Calculated properties

wurtzite-derived magnesium germanium nitride
functional: Boltzmann equation in r2SCAN
r2SCAN BTE coherent share of κ_lat at 300 K: 0.40 %
anisotropy factor κ_lat(max)/κ_lat(min) at T = 300 K from the BTE with the r2SCAN meta-GGA: 1.08
smallest principal value of the lattice thermal conductivity tensor at 300 K from the Boltzmann transport equation with r²SCAN: 62.58 W m-1 K-1
mode-averaged phonon linewidth normalized by frequency at 300 K with the r2SCAN meta-GGA: 0.4 %
lattice thermal conductivity (κxx + κyy + κzz)/3 at 300 K in r2SCAN: 65.4 W m-1 K-1

Sc5Tc [C2/m], (101) surface
functional: DFT (r2SCAN)
WF: 3.38 eV

Nb2MnFe3 intermetallic [P63/mmc], (11-20) facet
functional: DFT (r2SCAN)
surface energy γ: 2.62 J/m2

Ba3Lu4O9 [R3]
functional: DFT (r2SCAN)
atomic volume: 16.1 Å^3/atom
experimental value: volume = 16.24 Å³/atom (diffraction)

CsBeBr3 (cesium beryllium bromide) [R3m]
functional: r2SCAN+rVV10
magnetic moment per atom: 0.00 Bohr magnetons per atom

MgZr2Ga2 [P4/mbm]
functional: isotropic Eliashberg theory in r2SCAN
superconducting Tc within the isotropic approximation to Eliashberg theory: 0.0 K

Cu2ZnSnS4 [I-4]
functional: phonons at Γ and the response to a field (r2SCAN)
DC dielectric constant specified in the AMSET settings: 11.8
effective polar-optical-phonon (POP) energy: 36 meV

Ca2In2S5 (calcium indium sulfide) [P-3m1]
functional: DFT (r2SCAN)
atomic volume: 25.5 Å^3/atom

La2Pt8As (lanthanum platinum arsenide) [Amm2]
functional: DFT (r2SCAN)
theoretical band gap: 0.00 eV

CaF2-type Ga2Pt
functional: the Boltzmann equation for a metal (r2SCAN, scaled by Ziman's formula, with PBEsol's spin-orbit correction)
phonon-limited resistivity at 77 K from the Ziman formula (r2SCAN, including any spin-orbit correction): 2.40 uOhm cm

Al17N3O21 [P1]
functional: a calculation of effective masses (r2SCAN on HSE06's structure, without spin-orbit coupling)
absolute CBM offset between spin channels: 0.00 eV
CB to CB+1 separation ΔE at the CBM k-point: 1.63 eV
smallest energy separation to the next band among states near the valence band maximum: 0.02 eV
hole effective mass in the lightest direction: 5.95 m0
highest hole effective mass in any crystal direction: 38.15 m0
magnitude of the exchange splitting of the valence band edge: 0.00 eV

ZnAl [R-3m]
functional: DFT (r2SCAN)
ρ(300 K) for 8 nm × 8 nm wire (r2SCAN, SOC-corrected where applicable): 9.7 uOhm cm
Drude relaxation time at 300 K (r2SCAN, with any spin-orbit correction): 10.7 fs
phonon-limited electrical resistivity at 77 K from the Ziman formula: 0.64 uOhm cm
plasma frequency ωp (r²SCAN, with any spin-orbit correction): 10.42 eV
temperature coefficient of the phonon-limited resistivity at 300 K (r2SCAN, with any spin-orbit correction): 0.371 % per K
r2SCAN electrical resistivity anisotropy ratio (max/min, including any SOC correction): 1.20

ZnAlAsSe [Pmn21], temperature: 300
functional: Boltzmann equation in r2SCAN
direction-averaged lattice contribution to the thermal conductivity at 300 K from Boltzmann transport theory at the r2SCAN level: 15.12 W m-1 K-1
smallest principal value of the lattice thermal conductivity tensor at 300 K from the Boltzmann transport equation with r²SCAN: 14.39 W m-1 K-1
anisotropy factor κ_lat(max)/κ_lat(min) at T = 300 K from the BTE with the r2SCAN meta-GGA: 1.12
average relative linewidth ⟨Γ/ω⟩ at 300 K from the r2SCAN phonon Boltzmann equation: 0.76 %
r2SCAN BTE coherent share of κ_lat at 300 K: 0.50 %

Sc11Ga10 intermetallic [I4/mmm]
functional: DFT (r2SCAN)
formation energy: -0.65 eV/atom

Ba2BiInS5 (barium bismuth indium sulfide) [Cmc21]
functional: r2SCAN, static, by perturbation theory
max. static d_eff (all polarizations parallel): 6.02 pm/V
static Kurtz–Perry effective NLO coefficient dKP: 4.41 pm/V

cubic perovskite strontium zirconate
functional: PBE0, of the electrons alone, at long wavelengths
birefringence magnitude: 0.000
index of refraction: 1.991

HfZrCu2Ga2 intermetallic [P-6m2]
functional: DFT (r2SCAN)
magnetic moment per atom: 0.00 Bohr magnetons per atom

Cu2SnSeS2 [Cmc21]
functional: hybrid DFT (HSE06)
theoretical Eg (direct): 0.81 eV
volumetric mass density: 5.02 g/cc
energy relative to the most stable decomposition products: 7 meV/atom

Ta2W5 intermetallic [R-3m], (0001) facet
functional: DFT (r2SCAN)
surface energy γ: 3.68 J/m2

rock salt scandium monoselenide [Fm-3m]
functional: DFT (PBEsol)
logarithmic average phonon frequency ω_log: 12.5 meV
London magnetic penetration depth of the defect-free crystal: 45 nm
superconducting coherence length in the clean limit: 64 nm
superconducting gap variation over the Fermi surface: 66 %
λep⟨(ħω)²⟩: 209 meV²

As4Si2Sr3 [C2/c]
functional: DFT (r2SCAN)
theoretical Eg (direct): 1.25 eV

B4Ca3Mn3O15Y [Pm]
functional: r2SCAN+U
atomic volume: 11.0 Å^3/atom

AgAlSnSe4 (silver aluminum tin selenide) [I-4]
functional: hybrid DFT (HSE06)
theoretical band gap: 2.09 eV
experimental value: AgAlSnSe4 (tetragonal): band gap = 1.85 eV

La2Te (lanthanum telluride) [R-3m]
functional: DFT (r2SCAN)
bulk modulus B: 34 GPa